First-principles data

formula	symmetry	case	theory	remark	result	lab value
Ni₃GeSi	P6̄m2	(112̄0) surface, t_film = 9.5 Å	mBEEF	-	theoretical band gap 0.0 eV	-
ScCrO4	I41/amd	(110) surface, 7.2 Å film	HSE	doubtful: the run may have ended in a false, metastable or unconverged electronic or spin state	WF 6.1 eV	-
La₂Zr₃Zn₂	R3m	-	r²SCAN	-	electronic DOS in a window of about ±0.2 eV centered on the Fermi energy 0.727 states/eV per atom	-
TiCu₃O₄	Cm	-	HSE	-	theoretical band gap 0.0 eV	TiCu3O4 (phase not stated): optical gap 2.15 eV ((Ahν)^1/2 plot, UV-Vis DRS Tauc plot)
CdI2-type cobalt(II) bromide	-	freestanding sheet, N = 4 layers	LDA+U	-	theoretical band gap 1.9 eV	CoBr2 (P-3m1): band gap 3.0 eV (film, 1 layer, scanning tunnelling spectroscopy)
BaSbO₂Cl	Cmcm	(100) surface, t_film = 8.7 Å	r²SCAN	-	CBM depth below vacuum 3.9 eV	-
InAsS₄	I4̄	germanium substituting for arsenic (Ge_As), sublattice concentration 1/5	GGA-PBEsol	-	ΔE_sub 0.0 eV	-
Ti₆AuAs₂	P31m	-	mBEEF	-	electronic DOS in a window of about ±0.4 eV centered on the Fermi energy 0.732 states/eV per atom	-
InTaO4	C2/m	Hf substituting for Ta, 1 in 6	r²SCAN	-	net spin magnetization integrated over the cell 1 Bohr magnetons; maximum site-projected spin moment 0.720 Bohr magnetons	-
ZnSnPSb	I212121	Se substituting for P, 1 in 8	MACE-MPA-0 (machine-learned potential)	-	ΔE_sub -0.5 eV	-
Ti₈N₄O	P4̄m2	neutral titanium monovacancy (V_Ti) (next to 1 N and 2 O), supercell size: 26 atoms, reference: pure elements	HSE	doubtful: it includes the strain energy of another functional's geometry	ΔE_f 2.4 eV	-
Mg₄Ga₂BiSbN₈	Pm	-	GLLB-SC	-	electron band mass 0.20 m_e	-
InGaAlAs₃	P3m1	(112̄0) surface, t_film = 8.2 Å	PBEsol+D3(BJ)	-	CBM depth below vacuum 3.9 eV	-
LiAgBi₂ZrO₄Se₂	I4̄m2	-	r²SCAN	-	V/N 16 Å^3/atom	-
Ni₉SiSb₂	P4/mmm	neutral antisite nickel on the antimony sublattice (Ni_Sb), calculated in a cell of 48 atoms	r²SCAN	-	electronic DOS in a window of about ±0.4 eV centered on the Fermi energy 0.748 states/eV per atom; spin polarization around the Fermi energy -9.45 %; net spin magnetization integrated over the cell 1.255 Bohr magnetons; maximum site-projected spin moment 0.827 Bohr magnetons	-
Sc₃In₇	P1̄	niobium substituting for scandium (Nb_Sc) (next to 10 In and 2 Sc), sublattice concentration 1/9	PET-MAD-S 1.6 (machine-learned potential)	-	ΔE_sub 1.4 eV	-